Computed values

crystal	symmetry	case	theory	remark	result	observed
TiSi₃O₈	#71	fluorine incorporated on the oxygen sublattice (FO) (site 2 of 3), on 1 of 24 sublattice sites	PBEsol	-	substitution energy 0.48 eV	-
ZnAg₃	#194	(0001) slab, d_slab = 4.6 Å	LDA	-	calculated band gap 0.00 eV	-
In4Sb3As	P-43m	-	PBE	-	volume 34.8 Å³/atom	-
FeNiB₂	#11	(010) slab, d_slab = 9.0 Å	WC	-	work function 5.30 eV	-
In₂Ga₂PSb₃	#38	-	MACE-MPA-0 (machine-learned potential)	-	formation energy -0.14 eV/atom	-
orthorhombic antimony selenide	-	arsenic incorporated on the selenium sublattice (AsSe) (3-fold site), on 1 of 24 sublattice sites	r²SCAN+D3(BJ)	-	lattice constant a 12.13 Å; lattice constant b 3.974 Å; lattice constant c 11.44 Å; mean distance from the doped site to its 3 nearest neighbours 2.695 Å; change in volume per atom -0.454 %	-
TiSiO₄ (titanium orthosilicate)	#4	nitrogen incorporated on the oxygen sublattice (NO) (site 3 of 4), 4.17% N doping	r²SCAN+D3(BJ)	-	net spin moment of the cell 1 μB; largest spin moment on one atom 0.546 μB	-
1T-NbS2	P-3m1	under +1% of biaxial strain in the (0001) plane	PBE+D3(BJ)	-	density of states within about 0.4 eV of the Fermi level 0.513 states/eV per atom	-
C54 titanium disilicide	#70	(100) slab, d_slab = 3.6 Å	PBEsol	-	surface energy 2.20 J/m2	-
ordered Sn₀.₅Ge₀.₅O₂	#31	-	PBEsol	-	formation energy -1.74 eV/atom	-
PbSn₃O₄	-	copper incorporated on the lead sublattice (CuPb) in a sheet, on 1 of 4 sublattice sites	PET-OMat-S (machine-learned potential)	-	substitution energy 1.47 eV	-
MoCrB₈	#12	neutral hydrogen interstitial (Hᵢ), 30-atom simulation cell	PBE	-	largest shift of a host atom 0.436 Å	-
IrSi (iridium monosilicide)	-	(100)-cut slab, approx. thickness 8 Å, Cu instead of the outermost Si	PBE	-	mean distance to the nearest neighbour 2.426 Å; height between the outermost atoms 7.210 Å; distance from a replaced site to the nearest atom of the rest of the film 2.458 Å	-
β-germanium nitride	#176	sulfur incorporated on the nitrogen sublattice (SN) (site 2 of 2), on 1 of 16 sublattice sites	PBE	-	lattice constant a 8.308 Å; lattice constant c 3.198 Å; mean distance from the doped site to its 3 nearest neighbours 2.327 Å; change in volume per atom 4.746 %	-
TaTi₃O₈	#47	-	PBEsol	-	density of states within about 0.4 eV of the Fermi level 0.480 states/eV per atom	-
YNi2B2C	I4/mmm	-	rev-vdW-DF2	-	density of states within about 0.4 eV of the Fermi level 0.391 states/eV per atom	-
Y₂AlSi₂	#71	(100) slab, d_slab = 12.2 Å	PBE	-	mean distance to the nearest neighbour 2.679 Å; distance between the film's outermost nuclei 10.29 Å; shortest distance between two atoms 2.409 Å	-
TaNbCN	R3m	(11-20) surface, 6.3 Å film	PBE	doubtful: it includes the strain energy of another functional's geometry	surface energy 2.81 J/m2	-
ScBiGa2O6	R3	-	WC	-	hole mass (harmonic mean over directions) 2.007 m_e	-
ordered Zr₀.₅Ti₀.₅Ta₆	#148	-	vdW-DF-cx	-	density of states within about 0.4 eV of the Fermi level 1.393 states/eV per atom; energy of mixing from TiTa6 and ZrTa6 in the R-3 structure 2.391 meV/atom	-
NaLaO₂ (sodium lanthanum oxide)	#166	-	PBEsol	-	volume 15.9 Å³/atom	-
Cd₃Zn₃Se₂Te₄	#156	neutral vacancy on the tellurium sublattice (VTe) (site 3 of 4), 36-atom supercell, referenced to the pure elements	PBEsol	-	formation energy 3.07 eV	-
TiTaGe2Si2	F222	(110) surface, 4.2 Å film	PBEsol	-	mean distance to the nearest neighbour 2.560 Å; distance between the film's outermost nuclei 3.005 Å; shortest distance between two atoms 2.514 Å	-
AgO (silver(II) oxide)	#131	-	TPSS	doubtful: the average over energy may be far from the value at the Fermi level itself, and can even change the other way	density of states within about 0.4 eV of the Fermi level 0.489 states/eV per atom	-
ordered Zr₀.₅Ti₀.₅O₂	#119	(100) slab, d_slab = 3.9 Å	PBE	doubtful: it includes the strain energy of another functional's geometry	surface energy 0.54 J/m2	-
KS (dipotassium disulfide)	#189	bromine incorporated on the sulfur sublattice (BrS) (site 2 of 2), 5.56% Br doping	PBE0	-	calculated widest gap near the Fermi level 2.273 eV; calculated gap between filled and empty levels 1.255 eV	-
CuInO2	R3m	(11-20) surface, 5.1 Å film	r²SCAN	-	density of states within about 0.2 eV of the Fermi level 0.372 states/eV per atom	-
MgZnO2	-	(001) film, about 9 Å thick ({100} on the underlying cubic axes), with Ca for the outermost Zn	PBE	-	mean distance to the nearest neighbour 2.103 Å; height between the outermost atoms 7.353 Å; distance from a replaced site to the nearest atom of the rest of the film 2.162 Å	-
ordered AlTe₀.₅Se₀.₅	#160	two-dimensional structure, 2 ML	LDA	-	ionization potential 5.40 eV	-
In2Ga3P5	Imm2	(100) surface, 6.0 Å film	PBE0@PBE	-	calculated smallest direct gap 2.141 eV	Ga0.6In0.4P (alloy, F-43m): optical gap 1.85 eV (approximate, 3.5-4 nm film made by ion implantation on GaP(111), optical absorption)
PtPdGeSi	#6	iron incorporated on the platinum sublattice (FePt) (site 2 of 2), on 1 of 8 sublattice sites	PBEsol	-	lattice constant a 5.642 Å; lattice constant b 3.530 Å; lattice constant c 6.074 Å; mean distance from the doped site to its 10 nearest neighbours 2.605 Å; change in volume per atom -1.620 %	-
2H-WS2	P63/mmc	sheet, 2 layers	rev-vdW-DF2	-	ionization potential 5.55 eV	WS2 (R3m): ionisation energy 5.74 eV (film, 1 layer)